DFT results

NbAs (I41md), -1.5% uniaxial strain along [110] by PBEsol -> E_strain 3.720 meV per atom, σ_uniaxial (tensile > 0) -4.935 GPa
SrCaTeO5 (Cm) by PBEsol -> shortest O–neighbor distance in the first coordination shell 1.894 angstrom, maximum distance from O to its first-shell neighbors 2.051 angstrom
MoGaO4 (Cmmm) by RPA@r2SCAN -> formation enthalpy -2.0 eV per atom
C7H7BrO4 (P-1) by SevenNet-0+D3(BJ) (machine-learned potential) -> formation enthalpy -0.6 eV per atom
C2HgN2Se2 (C2/m) by rev-vdW-DF2 -> calculated min. direct gap 1.824 eV
RuCu3Al6 (P3m1) by r2SCAN -> formation enthalpy -0.4 eV per atom
Fe5Pt3 (I4/mmm), same cell size and shape as Fe5Co3 by PBEsol -> electronic density of states near the Fermi level (within about 0.2 eV) 1.419 states/eV per atom, spin polarisation near the Fermi level -39.59 %, elastic stiffness c11 542.6 GPa, elastic stiffness c12 156.5 GPa, elastic stiffness c13 417.3 GPa, elastic stiffness c33 273.4 GPa
Cd2Hg3S2Te3 (Cm) by HSE06 -> calculated band-gap energy 0.2 eV
LuSc5Se4O4 (P-1) by MACE-MPA-0 (machine-learned potential) (remark: without LO-TO splitting) -> ω_max(Γ) 374 cm⁻¹
ordered InSe0.5S0.5 (P-6m2), (0001) biaxial strain, ε = -1% by LDA -> electron band mass 0.10 m0
ZrPd2PtSi4 (Pm) by r2SCAN -> calculated band-gap energy 0.0 eV
RhGa2 (Fm-3m) by PBEsol -> bulk modulus B0 135 GPa
CaCoS2O8 (C2/m), +1% axial strain in the [100] direction by HSE06 -> highest spin magnetic moment among all atomic sites 2.771 Bohr magnetons, E_strain 0.153 meV per atom, σ_uniaxial (tensile > 0) 0.773 GPa
CrTa4NbB6 (P2/m) by optB88-vdW -> volume per atom 12 Å^3/atom
MgLa2Cu3Al4 (P-4m2), -3.6% biaxial strain in the (100) plane by PBEsol -> volume per atom 19 Å^3/atom
Co2HfSi2 (I4/mmm), +3% axial strain in the [110] direction by PBEsol -> electronic density of states near the Fermi level (within about 0.2 eV) 0.597 states/eV per atom, E_strain 10.31 meV per atom, σ_uniaxial (tensile > 0) 7.802 GPa
Al2PAs (R-3m) by SCAN+rVV10 -> direction-averaged hole mass mh (harmonic mean) 0.201 m0
Mn5Co6Ge (Immm), +2% axial strain in the [001] direction by PBEsol -> volume per atom 11 Å^3/atom
MgBeCd4Se6 (P3m1) by SevenNet-0 (machine-learned potential) -> bulk modulus B0 45 GPa
Na2AlH5 (P4/mmm), (110) biaxial strain, ε = +2.4% by HSE06 -> calculated band-gap energy 2.8 eV
AuSbAs (P213), same cell size and shape as AuBiAs by WC -> electronic density of states near the Fermi level (within about 0.4 eV) 0.428 states/eV per atom
In2Al4P3Sb3 (P3m1) by r2SCAN (remark: doubtful: the gap is so narrow that the bands may be crossed or inverted) -> calculated min. direct gap 0.045 eV
U2RuGa8 (P4/mmm), +2.4% uniaxial strain along [001] by PET-OMat-S (machine-learned potential) (remark: not the ground state) -> volume per atom 19 Å^3/atom [experiment: unstrained U2RuGa8 (P4/mmm): volume 18.53 Å³/atom (diffraction)]
Y6Ir4AgAu (I4/mmm) by GAM -> volume per atom 22 Å^3/atom